Simulation summary

Compound & Symmetry & System & Method & V/N [Å³ per atom] & lab value \\
\hline
orthorhombic V$_{2}$NbHfC$_{4}$ & #25 & - & PET-OMAD-S (machine-learned potential) & 10.2 & - \\
trigonal AlGa$_{2}$PSb$_{2}$ & #156 & under uniaxial strain of +1.5% in the [1$\bar{1}$00] direction & PET-OMat-S (machine-learned potential) & 27.2 & - \\
tetragonal ZrIn$_{2}$ZnN$_{4}$ & #82 & - & SevenNet-0+D3(BJ) (machine-learned potential) & 14.8 & - \\
Ba2Tl2O5 & Ima2 & +1.2% biaxial strain in the (001) plane & DFT (PBEsol) & 18.1 & unstrained Ba2Tl2O5 (Pnma): volume 18.17 Å³/atom (diffraction) \\
monoclinic V$_{2}$Ta$_{2}$CN & #6 & - & BLYP & 12.8 & - \\
tetragonal ZnBeGe$_{2}$As$_{4}$ & #82 & - & hybrid DFT (HSE06) & 21.2 & - \\
tetragonal Ag$_{4}$Sc$_{3}$Y & #123 & - & DFT (r2SCAN) & 20.9 & - \\
monoclinic ordered Cd$_{0.5}$Zn$_{0.5}$Se$_{0.25}$S$_{0.75}$ & #5 & - & PET-MAD-S 1.6 (machine-learned potential) & 23.0 & - \\
rhombohedral ordered Al$_{0.2}$Ga$_{0.8}$P$_{0.2}$As$_{0.8}$ & #160 & under 2 GPa & PET-MAD-S 1.6 (machine-learned potential) & 21.7 & - \\
cubic Ta$_{2}$Nb & #227 & - & hybrid DFT (HSE06) & 18.7 & - \\
tetragonal Al$_{2}$GaBN$_{4}$ & #82 & under 3 GPa & TM & 9.3 & - \\
monoclinic Al$_{2}$Ag$_{2}$SO$_{3}$ & #7 & - & hybrid DFT (HSE06) & 14.8 & - \\
LuAl & Pm-3m & +0.8% uniaxial strain along [001] & SCAN+rVV10 & 20.7 & - \\
orthorhombic Cd$_{2}$BeS$_{3}$ & #36 & - & DFT (PBEsol) & 20.5 & - \\
rhombohedral Ga$_{2}$O$_{3}$ & #148 & - & DFT (PBEsol) & 10.2 & Ga2O3 (C2/m): volume 10.44 Å³/atom (273 K, diffraction) \\
monoclinic TiZr$_{2}$S$_{3}$H$_{3}$Cl$_{3}$ & #8 & - & HSE06+D3(BJ) & 15.3 & - \\